First-principles data

With r²SCAN+U, we obtain for CeP<sub>2</sub>O<sub>7</sub> (P2<sub>1</sub>2<sub>1</sub>2<sub>1</sub>, no. 19) a computed least direct gap of 1.96 eV.
With HSE06, we obtain for MgHfB<sub>2</sub>O<sub>6</sub> (R-3, no. 148) a computed least direct gap of 6.97 eV.
Calculations on AuI (gold(I) iodide) (Cmcm, no. 63) with HSE06 yield a computed least direct gap of 1.05 eV.
Calculations on MoCuCsS<sub>4</sub> (I-4, no. 82) with HSE06 yield a computed least direct gap of 2.56 eV and a computed band gap with spin-orbit coupling of 2.17 eV.
With HSE06, we obtain for YKSiS<sub>4</sub> (P2<sub>1</sub>, no. 4) a computed least direct gap of 3.91 eV.
Calculations on KScO2 (I-42d) with HSE06 yield a computed least direct gap of 5.20 eV, a density of 2.69 g/cm³ and an energy above competing phases of 67 meV/atom. Experimentally, KScO2 (α-NaFeO2 type, R-3m) has a density of 3.46 g/cm³ (powder).
Calculations on CuAlTe<sub>2</sub> (copper aluminum ditelluride) (Pmc2<sub>1</sub>, no. 26) with HSE06 yield a computed least direct gap of 1.71 eV. Experiment gives CuAlTe2 (I-42d) a band gap of 2.06 eV.
With HSE06, we obtain for Hf<sub>2</sub>Sc<sub>2</sub>Ba<sub>4</sub>O<sub>11</sub> (P4/mmm, no. 123) a computed least direct gap of 3.20 eV.
With HSE06, we obtain for AcSe<sub>2</sub> (P2<sub>1</sub>/c, no. 14) a computed least direct gap of 1.66 eV and a computed band gap with spin-orbit coupling of 1.13 eV.
With HSE06, we obtain for MnGa2S4 (I-4) a computed least direct gap of 3.52 eV and a computed band gap with spin-orbit coupling of 3.52 eV. In the lab, it shows a band gap of 3.75 eV (single crystal, along c, spectroscopic ellipsometry) and a band gap of 3.47 eV (single crystal, in the basal plane, spectroscopic ellipsometry).
With HSE06, we obtain for TiMgCu<sub>2</sub>O<sub>4</sub> (C2/c, no. 15) a computed least direct gap of 2.80 eV.
With HSE06, we obtain for HfAg<sub>3</sub>F<sub>7</sub> (Cm, no. 8) a computed least direct gap of 3.43 eV and a computed band gap with spin-orbit coupling of 3.28 eV.
With HSE06, we obtain for Ge<sub>4</sub>Te<sub>3</sub>Se (R3m, no. 160) a computed least direct gap of 0.48 eV.
With HSE06, we obtain for ZnNa<sub>2</sub>GeO<sub>4</sub> (Pna2<sub>1</sub>, no. 33) a computed least direct gap of 4.53 eV.
With r²SCAN+rVV10, we obtain for Th<sub>2</sub>CsAs<sub>2</sub>P (P6<sub>3</sub>mc, no. 186) a computed least direct gap of 1.13 eV.
Calculations on Ba2TiO4 (P21/c) with r²SCAN+rVV10 yield a computed least direct gap of 4.91 eV.